DFT results

V$_{6}$CoAl in Pm$\bar{3}$, cubic
functional: r2SCAN meta-GGA
partial DOS of V 3d states at E$_{F}$ per eV and V atom: 1.14
partial DOS of Co 3d states at E$_{F}$ per eV and Co atom: 0.53
partial DOS of Al 3p states at E$_{F}$ per eV and Al atom: 0.14

Ag$_{5}$Rh$_{2}$F$_{12}$ in C2/m, monoclinic
functional: r2SCAN meta-GGA
m$_{e}$*[100]: 3.7 m₀
electron effective mass along [010]: 6.5 m₀

Hf$_{2}$MnFeIr$_{2}$Al$_{2}$ in P$\bar{4}$m2, tetragonal
functional: r2SCAN meta-GGA
magnitude of m$_{s}$(Mn) with SOC: 3.70 Bohr magnetons
magnitude of m$_{s}$(Fe) with SOC: 2.04 Bohr magnetons
total spin mag. moment incl. SO coupling: 2.08 μB per formula unit

Zr6RhP2 in P-62m
functional: r2SCAN meta-GGA
partial DOS of Zr 4d states at E$_{F}$ per eV and Zr atom: 1.11
partial DOS of Rh 4d states at E$_{F}$ per eV and Rh atom: 0.37
partial DOS of P 3p states at E$_{F}$ per eV and P atom: 0.094

Cs$_{2}$RbAg$_{2}$Br$_{7}$ in I4/mmm, tetragonal
functional: r2SCAN+rVV10
first-neighbor distance r(Ag–Br): 2.65 Å
first-neighbor distance r(Cs–Br): 3.58 Å
first-neighbor distance r(Rb–Br): 3.66 Å

InSbS3 in Pnma
functional: r2SCAN+rVV10
bulk modulus B: 36 GPa

Sr$_{3}$Ca$_{5}$Co$_{4}$Fe$_{4}$O$_{24}$ in P1, triclinic
functional: r2SCAN+U
V/N: 11.0 Å³ per atom

Na2CoGa2O6 in C2/m
functional: r2SCAN+U
formation energy: -1.80 eV/atom

CoPd$_{3}$As$_{2}$ in Ibam, orthorhombic
functional: r2SCAN meta-GGA
first-neighbor distance r(Co–As): 2.31 Å
first-neighbor distance r(Pd–As): 2.42 Å

PbGaNpO$_{5}$ in C2/c, monoclinic
functional: r2SCAN meta-GGA
E above hull: 63 meV atom⁻¹
cohesive energy (E$_{coh}$): 5.41 eV/atom
ρ$_{calc}$: 7.95 g cm⁻³
heat of formation with spin-orbit effects included: -2.355 eV/atom

HgUBr$_{6}$ in P$\bar{1}$, triclinic
functional: r2SCAN+U
hole mass along an axis tilted 9° from [101]: 13 m₀
hole mass along an axis tilted 10° from [110]: 20 m₀
hole mass along an axis tilted 7° from [1$\bar{1}$$\bar{1}$]: 49 m₀

InCrSe$_{3}$ in Pnma, orthorhombic
functional: HSE06 hybrid DFT
theoretical E$_{g}$ (direct): 1.94 eV

K$_{2}$ZnCoF$_{6}$ in Fm$\bar{3}$m, cubic
functional: r2SCAN+U
largest on-site spin moment (sphere-integrated): 2.64 Bohr magnetons

K$_{3}$NpPu$_{2}$O$_{9}$ in Cm, monoclinic
functional: r2SCAN+U
E above hull: 51 meV atom⁻¹
ρ$_{calc}$: 6.95 g cm⁻³

Zr$_{3}$NiIr$_{2}$InGa$_{2}$ in Amm2, orthorhombic
functional: r2SCAN meta-GGA
n(Ga 4p) per atom summed over filled states: 2.4
occupied Ga 4p band centre relative to E$_{F}$: -3.03 eV

Ba2Cu2F7 in P-1
functional: r2SCAN meta-GGA
μ_0M_s: 0.062 T

TiTa2NbB4 in Pmm2
functional: r2SCAN meta-GGA
Im ε$_{inter}$ at ħω = 0.5 eV: 36
Im ε$_{inter}$ at ħω = 0.75 eV: 32
Im ε$_{inter}$ at ħω = 1 eV: 33
Im ε$_{inter}$ at ħω = 1.25 eV: 30
Im ε$_{inter}$ at ħω = 1.5 eV: 27
Im ε$_{inter}$ at ħω = 2 eV: 19

holmium chromate(V) (HoCrO$_{4}$) in I4$_{1}$22, tetragonal
functional: r2SCAN+U
V/N: 12.9 Å³ per atom
experiment: HoCrO4 (I41/amd): volume = 13.21 Å³/atom (diffraction)

ScNi12Sn3 in P4/mmm
functional: r2SCAN meta-GGA
partial DOS of Sc 3d states at E$_{F}$ per eV and Sc atom: 0.12
partial DOS of Ni 3d states at E$_{F}$ per eV and Ni atom: 0.66
partial DOS of Sn 5s states at E$_{F}$ per eV and Sn atom: 0.029
partial DOS of Sn 5p states at E$_{F}$ per eV and Sn atom: 0.16

Ca$_{2}$ScPt$_{4}$Al$_{3}$ in P$\bar{4}$m2, tetragonal
functional: r2SCAN meta-GGA
reflectance at 450 nm: 47 %
reflectance at 550 nm: 53 %
reflectance at 633 nm: 59 %
reflectance at 650 nm: 61 %

HfZr$_{2}$CoRh$_{2}$Al$_{3}$ in Amm2, orthorhombic
functional: r2SCAN meta-GGA
first-neighbor distance r(Co–Al): 2.44 Å
first-neighbor distance r(Rh–Al): 2.70 Å
first-neighbor distance r(Hf–Rh): 2.74 Å
first-neighbor distance r(Zr–Rh): 2.76 Å

Rb$_{2}$ZnP$_{2}$Se$_{6}$ in P$\bar{1}$, triclinic
functional: r2SCAN+rVV10
CBM effective mass: 0.90 m₀

ScNi3Zn2 in P6/mmm
functional: r2SCAN meta-GGA
spectral extent of optical hyperbolicity: 0.00 eV
average interband contribution to Im(ε) in the 800–2500 nm range: 41

Ti4V(PO4)6 in R-3
functional: r2SCAN+U
μ_0M_s: 0.079 T

CaRu$_{4}$Sb$_{12}$ skutterudite
functional: r2SCAN meta-GGA
density of states at the Fermi energy including spin-orbit interaction: 0.45 per eV per atom

LaCrS$_{3}$ in Pnma, orthorhombic
functional: r2SCAN meta-GGA
b-axis hole effective mass: 0.36 m₀
a-axis hole effective mass: 0.44 m₀
hole mass parallel to the c-axis: 1.7 m₀

VNi$_{2}$Ir$_{2}$ in C2/m, monoclinic
functional: r2SCAN meta-GGA
average Bader volume per V atom: 8.7 Å^3
average Bader volume per Ni atom: 10.5 Å^3
average Bader volume per Ir atom: 16.4 Å^3

NaCeSe4 in P4/nbm
functional: r2SCAN+rVV10
smallest selenium–selenium separation d$_{min}$: 2.40 Å
first-neighbor distance r(Ce–Se): 3.06 Å
first-neighbor distance r(Na–Se): 3.14 Å

NaU$_{3}$O$_{8}$ in P$\bar{6}$2m, hexagonal
functional: r2SCAN+U
magnitude of m$_{s}$(U) with SOC: 0.84 Bohr magnetons

AgCuIn$_{2}$Te$_{4}$ in I$\bar{4}$2m, tetragonal
functional: r2SCAN+rVV10 shifted to the HSE06 gap
theoretical blueshift of the absorption onset from the bandgap: 0.04 eV
photon energy hν at the 10 per micron onset of direct absorption: 1.82 eV
optical absorption coefficient for vertical transitions at a wavelength of 589 nm: 21 per μm
ideal PCE at 0.5 μm absorber thickness (direct transitions only): 23.1 %

La$_{2}$Pd$_{6}$P$_{3}$ in P$\bar{6}$2m, hexagonal
functional: r2SCAN meta-GGA
average interband contribution to Im(ε) in the 800–2500 nm range: 30

Sr$_{2}$Cu$_{4}$GaSi$_{3}$ in P$\bar{4}$m2, tetragonal
functional: r2SCAN meta-GGA
first-neighbor distance r(Cu–Si): 2.42 Å
first-neighbor distance r(Cu–Ga): 2.48 Å
first-neighbor distance r(Sr–Cu): 3.19 Å